Calculated properties

Formula	Symmetry	Case	Functional	Remark	Result	experimental value
ordered ZnS₀.₅Te₀.₅	P4̄m2	+1.2% biaxial strain in the (001) plane	optB86b-vdW	-	harmonic mean of the directional hole effective masses 0.236 m_0	-
RbN3	R-3m	-	SevenNet-l3i5+D3(BJ) (machine-learned potential)	-	elastic stiffness c11 25.47 GPa; elastic stiffness c12 17.69 GPa; elastic stiffness c13 17.71 GPa; elastic stiffness c33 43.99 GPa; elastic stiffness c44 -3.24 GPa	-
In₂BP₂As	I4̄m2	-	PBE+D3	doubtful	DOS within ~0.2 eV of E_F 0.067 states/eV per atom	-
B1 RbF	-	at 1 GPa	GW (G₀W₀@PBE)	-	theoretical energy gap 9.13 eV	RbF (Fm-3m) at ambient pressure: band gap 10.0 eV (approximate value)
ordered ZnS₀.₅Se₀.₅	P3m1	-0.8% biaxial strain in the (0001) plane	Stillinger-Weber (force field)	-	volume per atom 21.2 Å³/atom	-
Ca4S3O	Pm-3m	-	PET-OMAD-S (machine-learned potential)	-	volume per atom 20.5 Å³/atom	-
bulk Janus 2H-MoSSe	-	-1% biaxial strain in the (0001) plane	GFN1-xTB (tight binding)	doubtful: it relaxed to a cell whose proportions differ from the given one's by over 8%	E_strained − E_unstrained 2.007 meV per atom; average in-plane stress (σ_xx + σ_yy)/2 (tensile > 0) -1.724 GPa	-
antifluorite Mg₂Ge	-	at 4.5 GPa	GGA-PBEsol	-	incompressibility 70 GPa	Mg2Ge (Fm-3m) at ambient pressure: bulk modulus 54.6 GPa (single crystal, from measured single-crystal elastic constants)